Relaxed structures from a DFT study of Co on Mo's site in MoTe2 (P63/mmc)

They can include metastable forms and reference structures, such as a clean host or a free molecule. Learned potentials proposed many of the starting structures, and made any amorphous part.

A periodic cell (CoMo17Te36, charge -1, net moment 4 μB), relaxed in HSE06:
54
Lattice="10.6266 0 0 5.3133 9.2029 0 0 0 14.1809" pbc="T T T"
Te 8.925 7.2 1.621
Te 5.292 0.979 1.658
Te 12.348 7.162 1.66
Te 3.531 4.087 1.79
Te 7.12 4.085 1.831
Te 5.322 7.191 1.835
Te 1.761 0.989 1.884
Te 8.908 1.055 1.946
Te 10.589 4.102 1.885
Mo 3.66 2.008 3.541
Mo 6.88 1.951 3.541
Co 10.752 2.115 3.542
Mo 5.29 5.096 3.542
Mo 12.424 5.234 3.542
Mo 8.843 5.366 3.542
Mo 7.292 8.046 3.541
Mo 13.981 8.051 3.543
Mo 10.625 8.18 3.542
Te 8.907 1.056 5.138
Te 1.761 0.989 5.199
Te 10.589 4.102 5.198
Te 3.531 4.087 5.294
Te 7.12 4.083 5.252
Te 5.323 7.19 5.25
Te 5.293 0.98 5.424
Te 12.348 7.162 5.425
Te 8.924 7.201 5.463
Te 3.536 2.045 8.858
Te 7.084 2.046 8.857
Te 10.623 2.043 8.859
Te 5.311 5.11 8.856
Te 8.851 5.109 8.859
Te 12.395 5.108 8.858
Te 7.078 8.18 8.859
Te 10.627 8.182 8.87
Te 14.169 8.181 8.857
Mo 1.771 1.025 10.633
Mo 5.314 1.034 10.633
Mo 8.856 1.024 10.632
Mo 3.542 4.092 10.632
Mo 7.085 4.092 10.633
Mo 10.627 4.092 10.632
Mo 5.313 7.159 10.631
Mo 8.852 7.157 10.632
Mo 12.406 7.156 10.632
Te 3.536 2.045 12.407
Te 7.085 2.045 12.408
Te 10.623 2.043 12.405
Te 5.31 5.111 12.409
Te 8.852 5.108 12.406
Te 12.394 5.107 12.406
Te 7.079 8.179 12.405
Te 10.628 8.18 12.394
Te 14.169 8.18 12.407

A periodic cell (CoMo17Te36, charge +1, net moment 2 μB), relaxed in HSE06 with forces of up to 0.12 eV/Å left:
54
Lattice="10.6266 0 0 5.3133 9.2029 0 0 0 14.1809" pbc="T T T"
Te 5.32 0.999 1.698
Te 8.901 7.189 1.714
Te 12.376 7.179 1.692
Te 3.529 4.087 1.789
Te 7.082 4.101 1.757
Te 5.319 7.147 1.755
Te 1.747 0.992 1.855
Te 8.918 1.057 1.939
Te 10.591 4.095 1.855
Mo 3.623 2.006 3.541
Mo 6.953 2.066 3.542
Co 10.756 2.123 3.542
Mo 5.314 5.112 3.542
Mo 8.797 5.226 3.542
Mo 12.408 5.211 3.542
Mo 14.119 8.048 3.541
Mo 7.143 8.075 3.541
Mo 10.654 8.196 3.542
Te 8.919 1.056 5.144
Te 1.748 0.991 5.229
Te 10.591 4.094 5.227
Te 3.53 4.087 5.294
Te 7.082 4.1 5.326
Te 5.32 7.146 5.328
Te 5.319 0.998 5.386
Te 8.901 7.189 5.37
Te 12.377 7.179 5.391
Te 3.536 2.043 8.861
Te 7.084 2.043 8.86
Te 10.623 2.043 8.863
Te 5.31 5.11 8.865
Te 8.853 5.111 8.861
Te 12.394 5.109 8.861
Te 7.081 8.18 8.862
Te 10.626 8.181 8.87
Te 14.167 8.181 8.86
Mo 1.771 1.025 10.633
Mo 5.315 1.032 10.632
Mo 8.857 1.025 10.632
Mo 3.54 4.09 10.632
Mo 7.087 4.091 10.632
Mo 10.627 4.092 10.632
Mo 5.314 7.162 10.632
Mo 8.854 7.159 10.632
Mo 12.404 7.157 10.632
Te 3.536 2.043 12.404
Te 7.084 2.043 12.404
Te 10.623 2.043 12.401
Te 5.31 5.11 12.4
Te 8.853 5.11 12.403
Te 12.393 5.108 12.404
Te 7.081 8.179 12.403
Te 10.626 8.18 12.394
Te 14.167 8.181 12.404

A periodic cell (CoMo17Te36, charge -2, net moment 3 μB), relaxed in HSE06:
54
Lattice="10.6266 0 0 5.3133 9.2029 0 0 0 14.1809" pbc="T T T"
Te 8.92 7.193 1.629
Te 5.296 0.973 1.656
Te 12.347 7.167 1.667
Te 3.529 4.089 1.804
Te 7.13 4.083 1.832
Te 5.325 7.2 1.833
Te 1.73 1.033 1.917
Te 8.904 1.06 1.931
Te 10.608 4.052 1.906
Mo 6.895 1.946 3.541
Mo 3.688 1.99 3.541
Co 10.658 2.069 3.542
Mo 5.312 5.109 3.541
Mo 8.852 5.346 3.543
Mo 12.413 5.254 3.542
Mo 7.287 8.053 3.541
Mo 13.992 8.071 3.543
Mo 10.615 8.183 3.542
Te 1.73 1.036 5.167
Te 8.906 1.058 5.153
Te 10.606 4.052 5.176
Te 3.529 4.089 5.279
Te 7.13 4.082 5.25
Te 5.327 7.199 5.252
Te 5.296 0.974 5.425
Te 12.346 7.166 5.418
Te 8.918 7.195 5.455
Te 3.538 2.046 8.856
Te 7.086 2.046 8.857
Te 10.625 2.045 8.859
Te 5.312 5.111 8.857
Te 8.853 5.109 8.856
Te 12.397 5.109 8.855
Te 7.08 8.181 8.855
Te 10.627 8.183 8.869
Te 14.17 8.182 8.855
Mo 1.775 1.025 10.633
Mo 5.316 1.037 10.634
Mo 8.858 1.025 10.632
Mo 3.542 4.092 10.632
Mo 7.088 4.093 10.633
Mo 10.629 4.096 10.632
Mo 5.316 7.162 10.632
Mo 8.852 7.157 10.632
Mo 12.41 7.155 10.632
Te 3.538 2.046 12.41
Te 7.087 2.045 12.41
Te 10.625 2.044 12.405
Te 5.311 5.112 12.408
Te 8.853 5.109 12.409
Te 12.396 5.109 12.409
Te 7.08 8.18 12.408
Te 10.628 8.179 12.396
Te 14.171 8.18 12.409

A periodic cell (CoMo17Te36, charge -2, net moment 1 μB), relaxed in HSE06:
54
Lattice="10.6266 0 0 5.3133 9.2029 0 0 0 14.1809" pbc="T T T"
Te 12.357 7.204 1.643
Te 5.314 0.974 1.662
Te 8.911 7.186 1.676
Te 3.504 4.08 1.82
Te 7.099 4.089 1.813
Te 5.309 7.163 1.804
Te 1.762 1 1.879
Te 10.623 4.088 1.888
Te 8.922 1.06 1.951
Mo 3.678 1.954 3.54
Mo 6.903 1.974 3.541
Co 10.737 2.094 3.541
Mo 5.3 5.11 3.542
Mo 8.837 5.298 3.542
Mo 12.4 5.325 3.542
Mo 7.217 8.063 3.541
Mo 14.021 8.052 3.543
Mo 10.638 8.178 3.542
Te 8.922 1.061 5.133
Te 1.76 0.999 5.203
Te 10.623 4.089 5.195
Te 3.504 4.079 5.262
Te 7.099 4.089 5.269
Te 5.311 7.162 5.282
Te 5.312 0.974 5.42
Te 8.909 7.187 5.407
Te 12.356 7.204 5.442
Te 3.537 2.045 8.856
Te 7.086 2.046 8.857
Te 10.625 2.045 8.858
Te 5.31 5.109 8.853
Te 8.852 5.108 8.856
Te 12.395 5.109 8.856
Te 7.079 8.179 8.856
Te 10.625 8.182 8.867
Te 14.171 8.183 8.856
Mo 1.772 1.024 10.632
Mo 5.315 1.034 10.634
Mo 8.858 1.026 10.632
Mo 3.542 4.092 10.633
Mo 7.084 4.093 10.633
Mo 10.627 4.093 10.633
Mo 5.314 7.158 10.631
Mo 8.851 7.157 10.632
Mo 12.405 7.157 10.632
Te 3.537 2.045 12.41
Te 7.087 2.046 12.41
Te 10.625 2.044 12.407
Te 5.309 5.111 12.412
Te 8.851 5.109 12.409
Te 12.394 5.109 12.409
Te 7.079 8.179 12.408
Te 10.625 8.18 12.397
Te 14.171 8.181 12.407

A periodic cell (CoMo17Te36, charge -2, net moment 5 μB), relaxed in HSE06:
54
Lattice="10.6266 0 0 5.3133 9.2029 0 0 0 14.1809" pbc="T T T"
Te 8.915 7.2 1.634
Te 5.293 0.98 1.672
Te 12.351 7.163 1.673
Te 1.784 0.964 1.829
Te 3.519 4.084 1.801
Te 7.13 4.082 1.835
Te 10.58 4.147 1.817
Te 5.322 7.194 1.839
Te 8.905 1.053 1.908
Mo 6.909 1.945 3.541
Mo 3.645 1.994 3.542
Co 10.703 2.065 3.542
Mo 5.294 5.095 3.542
Mo 12.402 5.229 3.542
Mo 8.86 5.356 3.541
Mo 7.292 8.061 3.543
Mo 13.985 8.076 3.544
Mo 10.619 8.178 3.542
Te 8.905 1.053 5.176
Te 7.13 4.081 5.248
Te 5.323 7.192 5.249
Te 1.784 0.963 5.255
Te 3.518 4.084 5.283
Te 10.58 4.146 5.267
Te 5.293 0.98 5.411
Te 12.351 7.161 5.413
Te 8.917 7.196 5.45
Te 3.537 2.046 8.854
Te 7.085 2.047 8.855
Te 10.626 2.047 8.861
Te 5.311 5.112 8.856
Te 8.853 5.111 8.853
Te 12.394 5.109 8.851
Te 7.08 8.179 8.853
Te 10.626 8.182 8.87
Te 14.17 8.182 8.855
Mo 1.778 1.023 10.631
Mo 5.315 1.037 10.633
Mo 8.855 1.024 10.632
Mo 3.538 4.091 10.632
Mo 7.088 4.092 10.632
Mo 10.628 4.102 10.633
Mo 5.315 7.162 10.632
Mo 8.848 7.155 10.632
Mo 12.409 7.154 10.631
Te 3.537 2.045 12.411
Te 7.086 2.046 12.409
Te 10.627 2.046 12.403
Te 5.311 5.111 12.407
Te 8.851 5.11 12.412
Te 12.395 5.109 12.412
Te 7.081 8.18 12.409
Te 10.626 8.178 12.393
Te 14.17 8.181 12.408

A periodic cell (CoMo17Te36, charge -2, net moment 3 μB), relaxed in HSE06 with forces of up to 0.14 eV/Å left:
54
Lattice="10.6266 0 0 5.3133 9.2029 0 0 0 14.1809" pbc="T T T"
Te 5.319 0.976 1.675
Te 8.918 7.168 1.651
Te 12.349 7.178 1.667
Te 1.79 0.971 1.843
Te 3.507 4.071 1.815
Te 7.085 4.09 1.801
Te 10.592 4.152 1.805
Te 5.321 7.198 1.833
Te 8.912 1.05 1.901
Mo 3.68 1.96 3.542
Mo 6.939 1.985 3.541
Co 10.684 2.097 3.542
Mo 5.301 5.11 3.542
Mo 8.812 5.289 3.54
Mo 12.385 5.274 3.541
Mo 7.293 8.063 3.544
Mo 14.001 8.092 3.544
Mo 10.622 8.168 3.542
Te 1.79 0.971 5.242
Te 8.91 1.051 5.184
Te 3.506 4.072 5.268
Te 7.085 4.09 5.281
Te 10.592 4.151 5.276
Te 5.322 7.197 5.253
Te 5.319 0.975 5.408
Te 8.919 7.164 5.433
Te 12.348 7.176 5.417
Te 3.54 2.045 8.854
Te 7.086 2.046 8.857
Te 10.628 2.047 8.859
Te 5.309 5.111 8.855
Te 8.852 5.109 8.855
Te 12.395 5.109 8.852
Te 7.08 8.179 8.854
Te 10.625 8.181 8.869
Te 14.171 8.182 8.856
Mo 1.778 1.023 10.631
Mo 5.316 1.034 10.634
Mo 8.859 1.026 10.632
Mo 3.54 4.09 10.632
Mo 7.084 4.093 10.632
Mo 10.628 4.099 10.633
Mo 5.315 7.16 10.632
Mo 8.85 7.154 10.632
Mo 12.407 7.154 10.631
Te 3.539 2.044 12.412
Te 7.088 2.045 12.408
Te 10.628 2.046 12.405
Te 5.308 5.111 12.409
Te 8.851 5.108 12.411
Te 12.395 5.109 12.412
Te 7.081 8.179 12.409
Te 10.626 8.177 12.395
Te 14.171 8.181 12.407

A periodic cell (CoMo17Te36, net moment 3 μB), relaxed in HSE06 with forces of up to 0.20 eV/Å left:
54
Lattice="10.6266 0 0 5.3133 9.2029 0 0 0 14.1809" pbc="T T T"
Te 5.335 0.977 1.655
Te 8.897 7.191 1.679
Te 12.366 7.208 1.66
Te 3.514 4.077 1.839
Te 7.097 4.083 1.787
Te 5.313 7.162 1.774
Te 1.77 1.03 1.899
Te 8.849 1.016 1.861
Te 10.63 4.088 1.901
Mo 3.724 1.935 3.541
Mo 6.959 2.004 3.542
Co 10.568 2.012 3.542
Mo 5.343 5.133 3.542
Mo 8.804 5.28 3.542
Mo 12.394 5.335 3.542
Mo 7.178 8.056 3.541
Mo 14.092 8.081 3.541
Mo 10.638 8.197 3.542
Te 1.769 1.03 5.185
Te 8.85 1.015 5.223
Te 3.514 4.077 5.244
Te 10.63 4.088 5.181
Te 7.097 4.083 5.296
Te 5.313 7.161 5.309
Te 5.334 0.975 5.428
Te 8.896 7.191 5.404
Te 12.368 7.208 5.423
Te 3.54 2.047 8.859
Te 7.088 2.047 8.862
Te 10.628 2.046 8.861
Te 5.312 5.111 8.86
Te 8.856 5.11 8.861
Te 12.398 5.111 8.858
Te 7.083 8.182 8.861
Te 10.627 8.182 8.87
Te 14.172 8.183 8.861
Mo 1.775 1.028 10.633
Mo 5.317 1.033 10.633
Mo 8.863 1.028 10.632
Mo 3.545 4.094 10.633
Mo 7.089 4.095 10.633
Mo 10.631 4.094 10.632
Mo 5.318 7.161 10.632
Mo 8.856 7.159 10.632
Mo 12.407 7.159 10.632
Te 3.54 2.047 12.406
Te 7.088 2.046 12.404
Te 10.628 2.046 12.404
Te 5.312 5.112 12.405
Te 8.857 5.11 12.404
Te 12.398 5.111 12.406
Te 7.082 8.182 12.403
Te 10.628 8.18 12.394
Te 14.172 8.182 12.402

A periodic cell (CoMo17Te36, charge +2, net moment 1 μB), relaxed in DD-RSH-CAM with forces of up to 0.14 eV/Å left:
54
Lattice="10.6266 0 0 5.3133 9.2029 0 0 0 14.1809" pbc="T T T"
Te 5.321 0.986 1.693
Te 5.324 7.149 1.749
Te 8.904 7.189 1.664
Te 12.37 7.176 1.687
Te 1.812 0.947 1.825
Te 3.534 4.079 1.796
Te 7.086 4.108 1.77
Te 10.596 4.189 1.802
Te 8.848 1.01 1.868
Mo 3.65 1.999 3.541
Mo 6.954 2.054 3.54
Co 10.703 2.126 3.54
Mo 5.313 5.132 3.543
Mo 12.405 5.236 3.542
Mo 8.798 5.275 3.543
Mo 7.168 8.019 3.54
Mo 14.113 8.047 3.541
Mo 10.626 8.181 3.541
Te 8.848 1.014 5.213
Te 1.812 0.95 5.257
Te 3.53 4.08 5.288
Te 7.085 4.108 5.313
Te 10.596 4.188 5.28
Te 5.323 7.152 5.335
Te 5.319 0.99 5.388
Te 8.903 7.191 5.419
Te 12.372 7.18 5.396
Te 3.535 2.047 8.859
Te 7.083 2.045 8.858
Te 10.622 2.044 8.86
Te 5.308 5.112 8.862
Te 8.85 5.112 8.861
Te 12.395 5.111 8.858
Te 7.079 8.181 8.863
Te 10.626 8.185 8.871
Te 14.167 8.183 8.858
Mo 1.773 1.026 10.634
Mo 5.316 1.035 10.634
Mo 8.859 1.025 10.633
Mo 3.543 4.091 10.632
Mo 7.086 4.089 10.633
Mo 10.629 4.093 10.631
Mo 5.314 7.161 10.633
Mo 8.858 7.159 10.633
Mo 12.407 7.157 10.632
Te 3.539 2.042 12.407
Te 7.086 2.04 12.409
Te 10.624 2.04 12.405
Te 5.31 5.106 12.403
Te 8.853 5.105 12.403
Te 12.397 5.105 12.405
Te 7.082 8.175 12.403
Te 10.63 8.178 12.395
Te 14.169 8.177 12.406

A periodic cell (CoMo17Te36, charge +1), relaxed in DD-RSH-CAM:
54
Lattice="10.6266 0 0 5.3133 9.2029 0 0 0 14.1809" pbc="T T T"
Te 5.323 1.007 1.734
Te 7.075 4.099 1.73
Te 5.311 7.139 1.724
Te 8.883 7.175 1.651
Te 12.385 7.178 1.735
Te 3.514 4.083 1.798
Te 1.746 0.948 1.861
Te 10.555 4.117 1.852
Te 9.015 1.115 1.951
Mo 3.587 1.994 3.541
Mo 7.002 2.103 3.54
Co 10.822 2.168 3.538
Mo 5.345 5.129 3.542
Mo 12.37 5.182 3.544
Mo 8.695 5.282 3.544
Mo 7.143 7.955 3.537
Mo 14.185 8.07 3.545
Mo 10.606 8.175 3.542
Te 9.022 1.106 5.132
Te 1.748 0.952 5.223
Te 10.55 4.117 5.227
Te 3.516 4.077 5.286
Te 12.384 7.181 5.348
Te 5.322 1.008 5.35
Te 7.074 4.095 5.355
Te 5.316 7.138 5.358
Te 8.878 7.183 5.432
Te 3.535 2.041 8.854
Te 7.083 2.043 8.857
Te 10.624 2.043 8.858
Te 5.304 5.107 8.862
Te 8.85 5.109 8.859
Te 12.392 5.108 8.854
Te 7.078 8.178 8.861
Te 10.626 8.182 8.867
Te 14.166 8.18 8.858
Mo 1.771 1.025 10.633
Mo 5.313 1.032 10.632
Mo 8.859 1.026 10.632
Mo 3.535 4.087 10.632
Mo 7.084 4.09 10.633
Mo 10.627 4.091 10.632
Mo 5.311 7.159 10.633
Mo 8.853 7.159 10.633
Mo 12.404 7.156 10.633
Te 3.536 2.042 12.411
Te 7.083 2.042 12.408
Te 10.624 2.044 12.407
Te 5.304 5.106 12.403
Te 8.851 5.108 12.404
Te 12.391 5.108 12.411
Te 7.078 8.177 12.406
Te 10.627 8.18 12.399
Te 14.166 8.18 12.408

A periodic cell (CoMo17Te36, charge +1), relaxed in DD-RSH-CAM with forces of up to 0.19 eV/Å left:
54
Lattice="10.6266 0 0 5.3133 9.2029 0 0 0 14.1809" pbc="T T T"
Te 5.315 0.992 1.687
Te 8.906 7.195 1.653
Te 12.366 7.178 1.696
Te 1.837 0.943 1.803
Te 3.525 4.087 1.8
Te 7.09 4.1 1.761
Te 10.574 4.188 1.818
Te 5.327 7.151 1.768
Te 8.85 1.018 1.865
Mo 3.649 1.984 3.541
Mo 6.943 2.044 3.543
Co 10.739 2.096 3.539
Mo 5.33 5.11 3.542
Mo 12.403 5.234 3.542
Mo 8.763 5.294 3.542
Mo 7.194 8.041 3.541
Mo 14.112 8.057 3.542
Mo 10.621 8.182 3.542
Te 8.849 1.02 5.218
Te 1.835 0.944 5.28
Te 3.525 4.086 5.283
Te 7.091 4.099 5.322
Te 10.575 4.185 5.264
Te 5.328 7.15 5.316
Te 5.312 0.99 5.396
Te 8.906 7.194 5.43
Te 12.367 7.177 5.388
Te 3.537 2.044 8.857
Te 7.084 2.045 8.857
Te 10.624 2.043 8.857
Te 5.307 5.109 8.859
Te 8.85 5.11 8.86
Te 12.395 5.109 8.855
Te 7.079 8.179 8.86
Te 10.628 8.183 8.869
Te 14.168 8.181 8.855
Mo 1.772 1.027 10.634
Mo 5.316 1.034 10.633
Mo 8.859 1.026 10.632
Mo 3.54 4.091 10.633
Mo 7.084 4.092 10.633
Mo 10.629 4.092 10.631
Mo 5.312 7.16 10.632
Mo 8.854 7.16 10.632
Mo 12.407 7.157 10.632
Te 3.537 2.045 12.409
Te 7.085 2.045 12.409
Te 10.623 2.045 12.408
Te 5.307 5.11 12.406
Te 8.851 5.109 12.404
Te 12.394 5.109 12.409
Te 7.079 8.178 12.405
Te 10.629 8.18 12.396
Te 14.168 8.18 12.408

A periodic cell (CoMo17Te36, net moment 1 μB), relaxed in DD-RSH-CAM with forces of up to 0.26 eV/Å left:
54
Lattice="10.6266 0 0 5.3133 9.2029 0 0 0 14.1809" pbc="T T T"
Te 5.324 0.983 1.674
Te 8.91 7.194 1.657
Te 12.361 7.192 1.67
Te 1.83 0.957 1.802
Te 3.514 4.078 1.823
Te 7.098 4.091 1.781
Te 10.604 4.177 1.82
Te 5.318 7.164 1.783
Te 8.83 1.01 1.855
Mo 3.668 1.946 3.542
Mo 6.941 2.022 3.542
Co 10.703 2.071 3.541
Mo 5.333 5.118 3.542
Mo 8.801 5.293 3.543
Mo 12.386 5.284 3.542
Mo 7.202 8.048 3.54
Mo 14.069 8.064 3.542
Mo 10.635 8.19 3.542
Te 8.83 1.011 5.228
Te 1.829 0.957 5.282
Te 3.514 4.077 5.26
Te 7.099 4.09 5.302
Te 10.604 4.178 5.262
Te 5.319 7.163 5.3
Te 5.323 0.982 5.409
Te 8.908 7.196 5.427
Te 12.362 7.193 5.414
Te 3.538 2.046 8.856
Te 7.085 2.045 8.857
Te 10.624 2.044 8.856
Te 5.309 5.109 8.855
Te 8.852 5.11 8.858
Te 12.396 5.11 8.855
Te 7.079 8.179 8.858
Te 10.626 8.184 8.866
Te 14.17 8.181 8.855
Mo 1.772 1.026 10.633
Mo 5.316 1.034 10.633
Mo 8.859 1.026 10.632
Mo 3.543 4.093 10.632
Mo 7.085 4.093 10.633
Mo 10.629 4.093 10.631
Mo 5.314 7.158 10.632
Mo 8.855 7.16 10.632
Mo 12.406 7.158 10.631
Te 3.538 2.046 12.41
Te 7.086 2.045 12.41
Te 10.624 2.045 12.408
Te 5.309 5.11 12.41
Te 8.853 5.11 12.406
Te 12.395 5.11 12.409
Te 7.079 8.178 12.407
Te 10.628 8.181 12.398
Te 14.169 8.18 12.408

A periodic cell (CoMo17Te36, charge -1, net moment 2 μB), relaxed in DD-RSH-CAM:
54
Lattice="10.6266 0 0 5.3133 9.2029 0 0 0 14.1809" pbc="T T T"
Te 5.327 0.968 1.633
Te 8.901 7.211 1.669
Te 12.361 7.206 1.653
Te 1.816 0.988 1.833
Te 8.822 1.019 1.848
Te 3.508 4.071 1.84
Te 7.112 4.078 1.807
Te 5.316 7.151 1.783
Te 10.615 4.155 1.85
Mo 3.733 1.912 3.542
Mo 6.916 1.965 3.542
Co 10.649 2.039 3.543
Mo 5.332 5.118 3.541
Mo 8.827 5.32 3.541
Mo 12.385 5.329 3.538
Mo 7.191 8.055 3.542
Mo 14.064 8.071 3.543
Mo 10.634 8.212 3.542
Te 8.82 1.019 5.238
Te 3.507 4.072 5.241
Te 10.617 4.162 5.232
Te 1.815 0.989 5.254
Te 7.114 4.077 5.274
Te 5.317 7.149 5.302
Te 8.9 7.211 5.415
Te 12.359 7.199 5.43
Te 5.326 0.966 5.45
Te 3.538 2.047 8.854
Te 7.086 2.047 8.857
Te 10.625 2.046 8.854
Te 5.312 5.109 8.85
Te 8.854 5.111 8.855
Te 12.397 5.109 8.853
Te 7.079 8.181 8.855
Te 10.626 8.183 8.866
Te 14.172 8.182 8.854
Mo 1.772 1.027 10.633
Mo 5.316 1.034 10.634
Mo 8.861 1.027 10.632
Mo 3.545 4.094 10.633
Mo 7.086 4.095 10.633
Mo 10.63 4.094 10.632
Mo 5.316 7.157 10.631
Mo 8.854 7.16 10.632
Mo 12.406 7.158 10.631
Te 3.537 2.047 12.411
Te 7.088 2.047 12.41
Te 10.625 2.046 12.41
Te 5.311 5.11 12.414
Te 8.854 5.111 12.409
Te 12.397 5.109 12.411
Te 7.08 8.18 12.408
Te 10.627 8.179 12.399
Te 14.172 8.181 12.407

A periodic cell (CoMo17Te36, charge -2, net moment 3 μB), relaxed in DD-RSH-CAM with forces of up to 0.15 eV/Å left:
54
Lattice="10.6266 0 0 5.3133 9.2029 0 0 0 14.1809" pbc="T T T"
Te 5.341 0.98 1.625
Te 10.6 4.201 1.746
Te 8.904 7.206 1.726
Te 12.385 7.213 1.666
Te 1.797 0.974 1.787
Te 7.104 4.09 1.799
Te 5.324 7.129 1.775
Te 8.868 1.026 1.896
Te 3.467 4.047 1.863
Mo 3.703 1.873 3.542
Mo 6.899 1.992 3.542
Co 10.684 2.149 3.542
Mo 5.315 5.1 3.542
Mo 8.862 5.249 3.541
Mo 12.325 5.309 3.542
Mo 14.094 8.037 3.542
Mo 7.156 8.092 3.542
Mo 10.686 8.243 3.542
Te 8.867 1.026 5.189
Te 3.466 4.047 5.22
Te 1.797 0.972 5.295
Te 7.104 4.091 5.282
Te 10.601 4.2 5.339
Te 5.324 7.128 5.31
Te 8.905 7.203 5.357
Te 12.386 7.212 5.418
Te 5.339 0.979 5.459
Te 12.394 5.109 8.849
Te 7.08 8.176 8.849
Te 3.539 2.044 8.851
Te 7.088 2.046 8.854
Te 10.626 2.046 8.856
Te 5.308 5.106 8.851
Te 8.853 5.111 8.851
Te 10.623 8.179 8.863
Te 14.172 8.181 8.852
Mo 1.776 1.02 10.631
Mo 5.316 1.032 10.634
Mo 8.859 1.025 10.632
Mo 3.539 4.089 10.632
Mo 7.086 4.092 10.632
Mo 10.627 4.098 10.634
Mo 5.316 7.156 10.632
Mo 8.85 7.156 10.632
Mo 12.406 7.155 10.631
Te 3.537 2.042 12.415
Te 7.09 2.045 12.412
Te 10.628 2.044 12.409
Te 5.308 5.106 12.414
Te 8.851 5.111 12.415
Te 12.396 5.11 12.414
Te 7.081 8.177 12.414
Te 10.625 8.175 12.401
Te 14.172 8.18 12.411

A periodic cell (CoMo17Te36, charge -3), relaxed in DD-RSH-CAM with forces of up to 0.14 eV/Å left:
54
Lattice="10.6266 0 0 5.3133 9.2029 0 0 0 14.1809" pbc="T T T"
Te 1.904 0.954 1.673
Te 5.326 0.969 1.718
Te 8.742 0.971 1.703
Te 12.352 7.071 1.747
Te 3.505 4.116 1.812
Te 7.101 4.135 1.785
Te 8.912 7.06 1.778
Te 5.325 7.165 1.787
Te 10.611 3.757 2.212
Co 10.645 1.366 3.269
Mo 3.645 2.047 3.513
Mo 6.967 2.098 3.517
Mo 14.076 8.129 3.508
Mo 7.18 8.163 3.498
Mo 5.312 5.112 3.554
Mo 10.645 8.132 3.562
Mo 8.773 5.15 3.666
Mo 12.423 5.187 3.653
Te 1.714 1.112 5.143
Te 8.93 1.139 5.117
Te 5.321 0.996 5.342
Te 3.558 4.072 5.33
Te 5.327 7.215 5.258
Te 7.029 4.086 5.367
Te 8.845 7.219 5.372
Te 12.413 7.213 5.399
Te 10.605 4.266 5.538
Te 5.309 5.119 8.848
Te 8.849 5.109 8.831
Te 12.395 5.108 8.833
Te 3.54 2.042 8.855
Te 7.083 2.042 8.858
Te 10.624 2.038 8.852
Te 7.079 8.183 8.857
Te 10.626 8.178 8.853
Te 14.172 8.185 8.854
Mo 1.775 1.028 10.64
Mo 5.315 1.024 10.636
Mo 8.858 1.026 10.641
Mo 3.542 4.094 10.633
Mo 7.084 4.096 10.634
Mo 10.625 4.096 10.618
Mo 8.856 7.146 10.628
Mo 5.314 7.16 10.637
Mo 12.404 7.151 10.628
Te 3.546 2.05 12.417
Te 7.08 2.047 12.417
Te 10.626 2.05 12.417
Te 5.309 5.111 12.416
Te 8.858 5.102 12.413
Te 12.386 5.103 12.41
Te 7.089 8.173 12.414
Te 10.625 8.168 12.406
Te 14.164 8.176 12.417

A periodic cell (CoMo17Te36, charge -3, net moment 2 μB), relaxed in DD-RSH-CAM with forces of up to 0.12 eV/Å left:
54
Lattice="10.6266 0 0 5.3133 9.2029 0 0 0 14.1809" pbc="T T T"
Te 1.971 0.91 1.618
Te 8.69 0.951 1.644
Te 5.327 0.958 1.676
Te 8.938 7.083 1.715
Te 12.338 7.111 1.696
Te 3.48 4.08 1.85
Te 7.098 4.103 1.826
Te 5.314 7.204 1.836
Te 10.608 3.953 2.024
Co 10.664 1.468 3.333
Mo 3.687 1.937 3.529
Mo 6.937 1.984 3.531
Mo 7.277 8.15 3.511
Mo 13.985 8.155 3.522
Mo 5.302 5.11 3.559
Mo 8.816 5.238 3.637
Mo 12.375 5.278 3.627
Mo 10.645 8.157 3.561
Te 5.32 7.24 5.225
Te 1.824 1.032 5.276
Te 8.835 1.081 5.259
Te 3.517 4.051 5.293
Te 7.051 4.068 5.326
Te 5.325 0.982 5.403
Te 8.884 7.208 5.426
Te 12.381 7.22 5.444
Te 10.605 4.24 5.466
Te 8.85 5.108 8.834
Te 12.396 5.107 8.836
Te 14.169 8.184 8.849
Te 3.54 2.04 8.853
Te 7.084 2.039 8.854
Te 10.626 2.037 8.863
Te 5.308 5.115 8.851
Te 7.079 8.181 8.852
Te 10.623 8.178 8.863
Mo 1.784 1.017 10.64
Mo 5.315 1.029 10.636
Mo 8.848 1.018 10.64
Mo 3.537 4.09 10.633
Mo 7.088 4.092 10.631
Mo 10.626 4.102 10.623
Mo 8.848 7.145 10.63
Mo 12.407 7.149 10.629
Mo 5.313 7.164 10.633
Te 3.545 2.046 12.419
Te 7.081 2.045 12.418
Te 10.626 2.046 12.408
Te 5.309 5.11 12.41
Te 8.856 5.1 12.416
Te 12.389 5.102 12.415
Te 7.086 8.168 12.418
Te 10.624 8.168 12.401
Te 14.164 8.173 12.418
